TiSeS [No. 156] was studied in vdW-DF2, where its average volume per atom equals 23.7 Å3/atom. Within GGA-PBEsol, an isolated sheet of tungsten telluride WTe₂ (ε = +3% along the shortest lattice translation, zero transverse strain) is found to have an electron effective mass of 0.29 mₑ. Within GGA-PBEsol, calcite-type ZnCO₃ is found to have an electron effective mass of 0.67 mₑ. Within GGA-PBEsol, the tantalum niobium sulfide TaNbS₅ [No. 107] is found to have a volumetric mass density of 3.067 g/cm3, an average nearest-neighbor distance of 2.311 Å, a lattice parameter along the a axis of 6.434 Å, a lattice parameter c of 11.36 Å and an average S-site bond length (2 nearest neighbors) of 2.330 Å. Cu was studied in LDA (remark: doubtful), where its polycrystalline P-wave velocity equals 5.422 km/s, its transverse acoustic velocity vT in polycrystalline form equals 2.599 km/s and its Debye temperature from elastic constants equals 392.9 K. In experiments on it, the longitudinal speed of sound is 4760 m/s (fcc), the transverse speed of sound is 2300 m/s (fcc) and the Debye temperature is 343 K (low-temperature value). the hafnium titanium niobium oxide HfTiNb₂O₈ [No. 121] was studied in LDA, where its magnetization M equals 0.05 μB/atom. the magnesium zinc oxide Mg₃ZnO₄ [No. 123] was studied in GGA-PBEsol, where its calculated band gap equals 2.57 eV. the potassium sodium gold oxide KNa₂AuO₂ [No. 107] was studied in MACE-MPA-0 (machine-learned potential), where its heat of formation equals -1.15 eV/atom. Within GGA-PBEsol, the Fe-Sn compound Fe₃Sn [No. 194] (AFM stacking of FM (0001) layers) is found to have a density of states N(E) averaged over approximately EF ± 0.2 eV of 0.944 states/eV per atom, a maximum atom-resolved spin moment of 2.058 Bohr magnetons and an energy difference E − E(FM start) of 172.5 meV per Fe atom. In experiments on Fe3Sn (D0_19, P63/mmc), the ordered moment is 2.27 μB (for Fe, 77 K). the titanium oxide TiO₂ [No. 154] (+1.5% equibiaxial strain in (0001), other strain components zero) was studied in PBEsol0, where its calculated Eg (direct) equals 5.689 eV. When unstrained TiO2 (anatase, I41/amd) is measured, the smallest direct gap is 3.98 eV (experiment quoted from earlier work). Within GGA-PBEsol, NbWAsP3 [Cm] (at 16 GPa) is found to have an average volume per atom of 14.4 Å3/atom. Within MACE-MPA-0 (machine-learned potential), InBNP [No. 156] is found to have a heat of formation of -0.10 eV/atom.